DFT (r2SCAN) predicts that fct iron platinum (at 2 gigapascals) has a magnetic moment per atom of 1.8 μB/atom. In experiments on FePt (P4/mmm) at ambient pressure, the net moment is 1.7 μB/atom.
DFT (r2SCAN) predicts that Ge2LaMnPt [I-4m2] (-3% equibiaxial strain in (001)) has a density of states within about 0.4 eV of the Fermi energy of 0.400 states/eV per atom, a largest single-site spin moment (m_max) of 3.920 μ_B, an E(ε) − E(0) of 21.22 meV per atom and an average in-plane normal stress (+ tensile, − compressive) of -5.901 GPa.
PBEsol+SOC gives MnIr2Ge [Fm-3m] a magnetic moment per atom of 1.2 μB/atom.
rev-vdW-DF2 predicts that carbon dioxide [Fm-3m] has a density of states within about 0.4 eV of the Fermi energy of 0.695 states/eV per atom and a total energy with respect to the R-3c structure of 3434 meV per atom.
HSE12s predicts that MnNiO8Te2 [P-3m1] (lattice parameters set to MnNiSe2O8 values) has a calculated energy band gap of 3.6 eV.
DFT (r2SCAN) predicts that AgCoCu4Sn2 [Pmm2] (-2% equibiaxial strain in (010)) has a longest Sn bond length in the first coordination shell of 3.071 Å and a relative change in the (010) interplanar spacing of 3.501 %.
rMS-RPBEl gives SrPdH6 [R-3m] an optical transition energy (median) of 5.521 eV.
MACE-MPA-0 (machine-learned potential) gives Mg2Pb3Se5 [R-3m] a V/N of 26 Å³/atom.
hybrid DFT (HSE06) predicts that Ag2LaSi2 [I4/mmm] has a density of states within about 0.2 eV of the Fermi energy of 0.204 states/eV per atom.
vdW-DF-C09 predicts that BaCl2HgO2Pb [Cm] has a V/N of 23 Å³/atom.
DFT (PBEsol) predicts that silicon ditelluride [I4/mcm] (at 1.5 gigapascals) has a calculated energy band gap of 0.0 eV.
DFT (r2SCAN) gives GaIn3N4 [I-42m] a mass per unit volume of 6.737 g/cm³, an average nearest-neighbor distance of 2.041 Å, a lattice parameter along the a axis of 4.883 Å, a unit cell dimension c of 9.720 Å and a mean distance d_avg of the 4 nearest atoms from the N site of 2.114 Å.
OFR2 predicts that NRuTa [P4/nmm] has a density of states within about 0.2 eV of the Fermi energy of 0.671 states/eV per atom.
MACE-MPA-0 (machine-learned potential) predicts that Zn3Hg3Se5Te [P3m1] has a lowest optical-branch frequency at the BZ center (negative for an imaginary mode) of 17.40 cm-1.
r²SCAN+D3(BJ)-ATM gives ZrTiN2 [C2] a formation energy from the elements of -1.9 eV/atom.
DFT (PBEsol) gives yttrium monocarbide [Cmcm] a V/N of 16 Å³/atom.